{"formula": "SbNbO4", "sg": "Pna21", "case": "+0.5% biaxial strain in the (001) plane", "xc": "r2SCAN meta-GGA", "volume [Å³/atom]": 14, "expt.": "unstrained SbNbO4 (Pna21): volume 13.47 Å³/atom (diffraction)"}